Calculated properties

thorium diantimonide (ThSb2) (Cmme, orthorhombic), neutral Sb vacancy defect (Vac_Sb) (5-fold site), (110) biaxial strain ε = +1.5%, 24-atom cell, Sb-rich limit by GGA-PBEsol (remark: doubtful) → ΔE_f 2.40 eV
B27 titanium monosilicide by GGA-PBE → DOS within ~0.2 eV of E_F 0.312 states/eV per atom
Ba2Sn2HfZr3O12 (Cm, monoclinic) by GGA-PBE → formation energy from the elements -3.03 eV atom⁻¹
Mg6CrZnO8 (P4/mmm, tetragonal), N replacing O (N_O) (next to 4 Mg and 2 Zn), 1/16 substitution by HSEsol → total spin magnetic moment of the cell 7 μ_B, largest local spin magnetic moment μ_spin 2.823 μ_B
Sn2GeTe2Se4, atomically thin sheet by GGA-PBE → calculated energy gap 0.00 eV
InSbSeTe2 (R3m, rhombohedral), atomically thin sheet, layer count 2 by MACE-MPA-0+D3(BJ) (machine-learned potential) → cleavage energy 0.47 J m⁻²
sodium antimonite (NaSbO2) (C2/c, monoclinic), (001) face, 8.7 Å thick film by vdW-DF-cx → conduction band minimum below the vacuum level 2.68 eV
Ga2SeS (P-3m1, trigonal), neutral Ga vacancy defect (Vac_Ga) (next to 1 Ga and 3 Se), pure-element reservoirs, 32-atom supercell by SevenNet-l3i5 (machine-learned potential) (remark: doubtful: it includes the strain energy of another functional's geometry) → ΔE_f 2.63 eV
hafnium oxide (HfO2) (P4_2/nmc, tetragonal), (100) face, 8.9 Å thick film by GGA-PBEsol → conduction band minimum below the vacuum level 1.88 eV; vs lab value: HfO2 (phase not stated): electron affinity = 2.5 eV
(11-20)-oriented FeCoNi surface (P3m1, trigonal), 5.0 Å thick film by PET-OMat-S (machine-learned potential) → surface energy 2.36 J m⁻²
rock-salt strontium oxide, neutral Sr vacancy defect (Vac_Sr), cell size N_atoms = 32 by GGA-PBE → average outward displacement of the defect's nearest neighbors 0.198 Å, maximum change in position of a host atom 0.198 Å
cubic indium germanate by GGA-PBE → volume per atom 10.9 Å³/atom; vs lab value: In2Ge2O7 (C2/m): volume = 12.73 Å³/atom (300 K, diffraction)
GaAlB2N4 (Cm), (010) surface, 7.1 Å film by PBE+D3(BJ) → ionization potential (IP) 5.30 eV
cubic diamond (carbon) by GGA-PBEsol → maximum zone-centre phonon frequency ω_max of the modelled cell 1307 1/cm
(001)-oriented W2Mo surface (Fmmm, orthorhombic), 20.2 Å thick film by GGA-PBE → mean NN distance 2.716 Å, extent of the slab's atomic coordinates along the surface normal 17.81 Å, closest atom–atom distance 2.673 Å
Ga2Al2Se5S (Cm, monoclinic) by GGA-PBE → electron effective mass 0.20 mₑ
YLuS3 (R32, rhombohedral) by GGA-PBEsol (remark: doubtful: it includes the strain energy of another functional's geometry) → formation energy from the elements -2.08 eV atom⁻¹
GaAlN2 (P4/mmm, tetragonal), neutral Ga vacancy defect (Vac_Ga), +0.8% biaxial strain in the (001) plane, 32-atom supercell by r2SCAN+D3(BJ) (remark: doubtful) → calculated largest gap near E_F 1.368 eV
epsilon-InSe (P-6m2) by optB86b-vdW → calculated energy gap 0.23 eV; vs lab value: band gap = 1.31 eV (4 K, near-band-edge photoluminescence peak)
Cd4SSe3 (P3m1, trigonal), neutral native S interstitial (S_i), cell size N_atoms = 32 by r²SCAN → maximum change in position of a host atom 1.213 Å
YAl3PN3 (Cm, monoclinic) by GGA-PBE → electron effective mass 0.34 mₑ
stishovite (silica) (P4_2/mnm, tetragonal), (001) face, 4.0 Å thick film by PBE+D3(BJ) → conduction band minimum below the vacuum level 5.08 eV; vs lab value: SiO2 (amorphous): electron affinity = 0.9 eV (300 K, approximate)
ZrSn2S3Se3 (Cm, monoclinic) by rev-vdW-DF2 (remark: doubtful: the gap is so narrow that the bands may be inverted) → orientationally averaged effective hole mass (harmonic average) 0.423 mₑ
molybdenum disulfide (MoS2), neutral S vacancy defect (Vac_S) in a sheet, in-plane biaxial strain ε = -2.4%, 36-atom cell, S-rich limit by PET-OMat-S (machine-learned potential) → ΔE_f 2.63 eV